Calculated properties

- YSc4GaN6 (space group Pmmm): LAK calculated smallest direct gap 0.914 eV
- Zn2As2O7 (space group C2/m), on the lattice of Mn2As2O7: DFT-HSE06 calculated smallest direct gap 4.154 eV
- K2GaScO4 (space group P2/m): DFT-HSE06 calculated smallest direct gap 4.941 eV
- cubic BAs (space group F-43m), -1.5% uniaxial strain along [001]: DFT-HSE06 calculated smallest direct gap 3.929 eV, energy relative to the unstrained cell 2.561 meV/atom, uniaxial stress, positive in tension -4.004 GPa [experiment: unstrained BAs (zinc blende, F-43m): smallest direct gap 4.12 eV (300 K, spectroscopic ellipsometry)]
- CsZnAs (space group P4/nmm): DFT-HSE06 calculated smallest direct gap 0.499 eV
- CaSrPCl (space group P3m1): DFT-r2SCAN calculated smallest direct gap 2.401 eV
- Hg3Se2Cl2 (space group I213): MVS calculated smallest direct gap 2.979 eV [experiment: band gap 3.2 eV (diffuse reflectance)]
- Sr2TaNO3 (space group Cmcm), -3.6% biaxial strain in the (010) plane: DFT-HSE06 calculated smallest direct gap 1.741 eV